Simulation summary

Task: estimate the HSE06 result for C3F4 (space group Pbcn).
Answer: calculated bandgap 6.65 eV

Task: estimate the HSE06 result for hexagonal WSeS (tungsten sulfide selenide) (space group P-6m2, no. 187).
Answer: calculated bandgap 1.18 eV
In the lab, WSeS (P3m1) shows an optical gap of 1.9 eV (film, 1 layer, 0 K, photoluminescence).

Q: What does r²SCAN+U give for rhombohedral F6 Mn1 W1 (space group R-3, no. 148)?
A: The calculated bandgap is 2.29 eV.

Q: What does HSE06 give for monoclinic Ba1 Cu6 S1 Te6 (space group P2, no. 3)?
A: The calculated bandgap is 0.22 eV.

Task: estimate the HSE06 result for Co3Al2Si3 (space group P-1).
Answer: calculated bandgap 0.00 eV

Task: estimate the HSE06 result for monoclinic Cl3 F1 Mn2 (space group C2/m, no. 12).
Answer: calculated bandgap 4.94 eV

Q: What does r2SCAN give for Pd3Se4 (space group C2/m)?
A: The calculated bandgap is 0.00 eV.

Task: estimate the HSE06 result for C8H8O5 (space group P-1).
Answer: calculated bandgap 4.68 eV

Q: What does r2SCAN give for rhombohedral O4 Se1 Tl1 (space group R32, no. 155)?
A: The calculated bandgap is 2.12 eV.

Task: estimate the r2SCAN result for trigonal Ce1 Cu1 H1 P1 (space group P-3m1, no. 164).
Answer: calculated bandgap 0.00 eV

Task: estimate the HSE06 result for RbMnCoAs2 (space group I-4m2).
Answer: calculated bandgap 0.00 eV

Task: estimate the HSE06 result for rhombohedral B2 Ba1 Hf1 O6 (space group R-3, no. 148).
Answer: calculated bandgap 6.61 eV

Q: What does r²SCAN+rVV10 give for C18H12CuKN2O2 (space group P-1)?
A: The calculated bandgap is 1.40 eV.

Q: What does HSE06 give for orthorhombic F3 O1 Sb1 (space group Cmcm, no. 63)?
A: The calculated bandgap is 3.63 eV.

Task: estimate the r2SCAN result for Cu10Zn2Sb4S13 (space group I-42m).
Answer: calculated bandgap 0.72 eV

Q: What does HSE06 give for triclinic C₂₀H₃₂MnN₆O₁₂ (space group P-1, no. 2)?
A: The calculated bandgap is 3.51 eV.